Task: estimate the SOGGA result for AgNi4 (space group I4/m).
Answer: average volume per atom 11.5 Å³/atom

Task: estimate the PET-OMat-S (machine-learned potential) result for Au3Mg4Ru (space group P4/mmm).
Answer: Hill shear modulus 31.03 GPa, modulus of elasticity (Hill average) 82.97 GPa, elastic constant C11 104.7 GPa, elastic constant C12 76.02 GPa, elastic constant C13 74.89 GPa and elastic constant C33 101.2 GPa

Q: What does MACE-MPA-0+D3(BJ) (machine-learned potential) give for Te5Zr (space group Cmcm) (-1% biaxial strain in the (001) plane)?
A: The strain energy is 1.208 meV per atom and the mean in-plane stress (negative in compression) is -0.605 GPa.

Q: What does r²SCAN+D3(BJ) give for Br2H2Se2TiZr (space group R3m) (-1.5% biaxial strain in the (0001) plane)?
A: The average volume per atom is 17.5 Å³/atom.

Q: What does evGW0@r²SCAN give for Bi2O7Si2 (space group C2/m) (+0.5% biaxial strain in the (001) plane)?
A: The computed band-gap energy is 3.96 eV.

Task: estimate the HSE06 result for half-Heusler TiNiPb (space group F-43m).
Answer: average volume per atom 17.7 Å³/atom

Task: estimate the r²SCAN+SOC result for ReS2Se2Sn (space group Pm) (at 4 GPa).
Answer: D(E) averaged from about 0.2 eV below to about 0.2 eV above EF 0.575 states/eV per atom

Task: estimate the HSE06 result for Bi2Rh (space group C2/m).
Answer: average volume per atom 25.2 Å³/atom
In experiments on Bi2Rh (P21/c), the volume is 24.14 Å³/atom (diffraction).

Task: estimate the GFN1-xTB (tight binding) result for Cu4CdHgBr8 (space group Amm2).
Answer: electron band mass 0.55 m₀

Task: estimate the EAM (force field) result for Au2CuTa (space group P4/mmm) (remark: doubtful: it relaxed to a cell whose proportions differ from the given one's by over 8%).
Answer: Hill shear modulus 20.49 GPa, modulus of elasticity (Hill average) 58.23 GPa, elastic constant C11 123.6 GPa, elastic constant C12 120.1 GPa, elastic constant C13 137.2 GPa and elastic constant C33 175.5 GPa

Task: estimate the r2SCAN result for Co3CuZr8 (space group C222) (-1% biaxial strain in the (010) plane).
Answer: first-shell Zr bond distance (max.) 3.474 angstrom and out-of-plane strain normal to (010) 1.419 %

Q: What does SevenNet-0 (machine-learned potential) give for Ga2In2P3Sb (space group Cm) (remark: without LO-TO splitting)?
A: The highest phonon wavenumber at q = 0 (without LO–TO splitting) is 316 1/cm.

Q: What does r²SCAN+rVV10 give for N2Sc4Te3 (space group Pnma)?
A: The average volume per atom is 22.4 Å³/atom.

Task: estimate the PBEsol result for Cu2GeIn2Se8Si (space group C2).
Answer: average volume per atom 24.7 Å³/atom

Task: estimate the r²SCAN+SOC result for AuCu3-type Tl3Y (space group Pm-3m) (on the lattice of UTl3).
Answer: computed band-gap energy 0.00 eV
Experimentally, unstrained Tl3Y (L1_2, Pm-3m) has a band gap of 0 eV (a metal, no gap).

Task: estimate the PBEsol result for CNb2Si (space group P6_3/mmc) (+2% biaxial strain in the (0001) plane).
Answer: computed band-gap energy 0.00 eV